MgNi2Ga (Fm-3m), (110) surface, 4.1 Å film by r2SCAN → N(E) within ~0.2 eV of E$_F$ 0.534 states/eV per atom
Ba$_2$LaTaO$_6$ (C2/m), (010) face, 12.1 Å thin film by r2SCAN (remark: doubtful: it includes the strain energy of another functional's geometry) → surface formation energy 1.16 J/m^2
double perovskite Cs2AgInBr6 (Fm-3m) by MACE-MPA-0 (machine-learned potential) → E$_{form}$ -1.32 eV atom⁻¹
LaSi2NbO8 (I-4m2), (100) surface, 3.4 Å film by PBEsol → average nearest-neighbor distance ⟨d$_{NN}$⟩ 1.725 Å, separation of the film's two opposite outermost atomic planes 2.598 Å, separation of the closest pair of atoms 1.608 Å
osbornite (titanium nitride) by r2SCAN → N(E) within ~0.4 eV of E$_F$ 0.407 states/eV per atom
Mg$_2$ZnO$_3$ (P2$_1$/m) by r2SCAN → G$_H$ 108.0 GPa, Young's modulus E in the Hill approximation 268.6 GPa, Voigt-Reuss-Hill Poisson ratio ν$_{VRH}$ 0.244, isotropic aggregate V$_P$ 8.187 km/s, speed of sound (shear waves, polycrystal) 4.767 km/s, θ$_D$ from elastic constants 745.1 K
BaTeO3 (P21/m) by HSE06@PBE → computed lowest direct bandgap 3.885 eV; vs measured: smallest direct gap 3.8 eV (powder, diffuse reflectance)
ordered SrSe$_{0.25}$S$_{0.75}$ (Pm$\bar{3}$m) by LDA → isotropic aggregate V$_P$ 5.019 km/s, speed of sound (shear waves, polycrystal) 2.940 km/s, θ$_D$ from elastic constants 324.9 K
Cs2GeCl6, (111) film, about 11 Å thick, with Li for the outermost Cs by HSE06 → IP 8.68 eV
TiIrO3 (R3c) by MACE-MPA-0 (machine-learned potential) → E$_{form}$ -1.87 eV atom⁻¹
GeSb$_2$SeTe$_3$ (R3m), sheet, thickness 1 layer by rev-vdW-DF2 → computed energy band gap 0.22 eV
tin disulfide (Fd$\bar{3}$m), (001) face, 7.8 Å thin film by revTPSS → IP 6.01 eV; vs measured: SnS2 (2H polytype, hexagonal layered, P-3m1): ionisation energy 6.44 eV (single crystal, (001) face, 300 K, XPS valence band and secondary electron cut-off)
ThMnSe$_3$ (Cmcm), P$_{\mathrm{Se}}$ (5-fold site), dopant: P, 5.56% by HSE06 (remark: not the ground state) → net μ$_{spin}$ per cell 29 μB, highest spin magnetic moment among all atomic sites 4.306 μB
GeSiN$_2$O (P2$_1$) by HSEsol → computed largest spacing between adjacent energy levels near the Fermi level 5.372 eV, computed highest occupied to lowest unoccupied eigenvalue gap 5.372 eV
InF3 (R-3c), Sn substituting for In, 12.5% Sn by r2SCAN (remark: doubtful) → net μ$_{spin}$ per cell 0.481 μB, highest spin magnetic moment among all atomic sites 0.072 μB
gallium(III) sulfide (R$\bar{3}$c) by r2SCAN → B$_0$ 97 GPa; vs measured: Ga2S3 (Cc): bulk modulus 47 GPa (powder, high-pressure X-ray diffraction)